ordered Ta0.5Nb0.5Ti3Si4 in Fmmm, orthorhombic
functional: DFT-PBE
calculated E_g: 0.00 eV

InScO3 (indium scandium oxide) in R3c, rhombohedral, (11-20) surface, t_film = 5.5 Å
functional: DFT-HSE06
calculated E_g: 3.26 eV

MoGe2 (molybdenum germanide) in Pnma, orthorhombic, (001) surface, t_film = 4.3 Å
functional: DFT-PBE
calculated E_g: 0.00 eV
observed: bulk MoGe2 (phase not stated): band gap 0 eV (metallic, no gap)

Al2GeSiO7 in Cm
functional: PBE0@PBE
calculated E_g: 6.47 eV

CaSb2, (010) film, about 9 Å thick, with Eu for the outermost Ca
functional: DFT-PBE
calculated E_g: 0.00 eV

SrFI in P4/nmm, tetragonal, 2D sheet, 1-layer-thick film
functional: DFT-HSE06
calculated E_g: 5.68 eV

ordered Na0.5Li0.5YSe2 in C2/m, monoclinic, (010) surface, t_film = 6.1 Å
functional: DFT-PBEsol
calculated E_g: 1.16 eV

ordered MgS0.5Se0.5 in P3m1, trigonal, (11-20) surface, t_film = 4.1 Å
functional: DFT-PBE
calculated E_g: 2.89 eV

InBiSb2Te6, 2D sheet
functional: DFT-HSE06
calculated E_g: 0.80 eV

TiS2 (titanium sulfide) in P-3m1, trigonal
functional: vdW-DF2
calculated E_g: 0.00 eV
observed: band gap 0.17 eV (1T)

HfO2 in P42/nmc, (100) surface, 9.0 Å film
functional: PW91
calculated E_g: 3.19 eV
observed: HfO2 (phase not stated): band gap 6.0 eV (gate dielectric)

ordered Hf0.5Ti0.5Si in P2_1/m, monoclinic, (010) surface, t_film = 5.6 Å
functional: revPBE
calculated E_g: 0.00 eV

NbMoCo4 intermetallic in F-43m, cubic
functional: DFT-r2SCAN
calculated E_g: 0.00 eV

CsBrF6 in R-3, rhombohedral
functional: HSE06@PBE
calculated E_g: 5.34 eV

Ga2AlNP2, film, in (010) orientation,, approximately 7 Å thick, indexed in the ordered unit cell, with Sb on the outermost P sites
functional: DFT-PBE
calculated E_g: 1.49 eV

rock-salt PbSe in Fm-3m
functional: DFT-r2SCAN
calculated E_g: 0.54 eV
observed: band gap 0.27 eV (powder, diffuse reflectance)